Lu2NiO4 [P-1]
functional: r²SCAN+U
density: 9.01 g/cm³
energy above competing phases: 88 meV/atom

Li5Cd4Al2VS12 [Pm, monoclinic]
functional: DFT-HSE06
computed least direct gap: 2.23 eV

Mn3SiO8 [P-3m1, trigonal]
functional: DFT-r2SCAN
volume: 8.8 Å³/atom

RaTe3 [P-42_1m, tetragonal]
functional: the RPA on formation and cohesion (on r²SCAN's orbitals)
formation energy by the RPA: -1.05 eV per atom
cohesive energy by the RPA: 3.06 eV per atom

ordered In0.25Al0.75As [P-43m, cubic]
functional: DFT-r2SCAN
shear modulus: 40 GPa
Young's modulus: 101 GPa

Ti4CrMnAl2 [P-4m2, tetragonal], double counting: fixed, bands: pbesol, kelvin: 600
functional: PBEsol+DMFT at 600 K with a fixed double counting, paramagnetic
paramagnet's gap by DMFT: 0.0 eV
mass enhancement by DMFT: 2.05
electronic heat capacity coefficient γ by DMFT, per formula unit: 65.2 mJ/(mol K²)
lasting local moment by DMFT: 1.54 μB
instantaneous local moment by DMFT: 2.6 μB

cubic antiperovskite manganese copper nitride
functional: r²SCAN, by a search for non-collinear orders
net moment with spins free to turn: 6.29 μB per formula unit

BaMn2Te2S (101) surface [Pmmn, orthorhombic]
functional: r²SCAN+rVV10
surface energy: 0.49 J/m2

Ta2MnB2 [P4/mbm, tetragonal]
functional: DFT-r2SCAN
density: 13.01 g/cm³
energy above competing phases: 10 meV/atom
cohesive energy: 7.00 eV/atom
states at Fermi level: 0.41 per eV per atom

C5N [R-3c]
functional: DFT-HSE06
computed band gap: 1.63 eV

Sc2V6Ru16ZnGe3Sb4 [R-3m, rhombohedral]
functional: DFT-r2SCAN
formation energy: -0.40 eV/atom

L12 Ni3Pd [Pm-3m, cubic]
functional: DFT-r2SCAN
largest atomic moment: 0.88 μB
magnetisation: 0.67 T
size of the spin polarisation at Fermi level: 78 %
lead of parallel spins over the best other order: 88.7 meV per magnetic atom
measured: Ni0.75Pd0.25 (alloy, Fm-3m): saturation moment per atom 0.59 μB

Cu4VO4 [C2/c, monoclinic]
functional: r²SCAN+U
volume: 11.4 Å³/atom

YBiCo2Se5 [P4/nmm, tetragonal]
functional: r²SCAN+rVV10
net magnetic moment: 0.00 μB/atom

M-type CaFe12O19
functional: r²SCAN+U
computed least direct gap: 2.09 eV

FeSeF7 [P2_1, monoclinic]
functional: r²SCAN+U+rVV10
density: 3.52 g/cm³
energy above competing phases: 16 meV/atom

IrTa2O7 [Pnna, orthorhombic]
functional: r²SCAN+rVV10
largest atomic moment: 0.32 μB
magnetisation: 0.00 T
lead of parallel spins over the best other order: -29 meV per magnetic atom

CaMg2Se3 [I4/mmm, tetragonal]
functional: r²SCAN+rVV10
remark: the crystal is unstable
energy to give off solid Se: 2.82 eV per Se atom

MnAl4 [Cmcm, orthorhombic]
functional: DFT-r2SCAN
bulk modulus: 90 GPa

Hf2N2Se [Immm, orthorhombic]
functional: evGW0 from r²SCAN
least direct gap by evGW0: 3.37 eV

3R-NbS2 [R3m]
functional: r²SCAN+rVV10
largest atomic moment: 0.43 μB
magnetisation: 0.00 T
lead of parallel spins over the best other order: -9 meV per magnetic atom

Be2NH [R-3m], (01-12) surface
functional: DFT-r2SCAN
surface energy: 0.82 J/m2

Zn3ZrO5 [Pca2_1, orthorhombic]
functional: DFT-r2SCAN
formation energy: -2.31 eV/atom

CoPd2Au4Zn5 [P4/mmm, tetragonal]
functional: DFT-r2SCAN
density: 12.98 g/cm³
cohesive energy: 3.10 eV/atom
states at Fermi level: 0.342 per eV per atom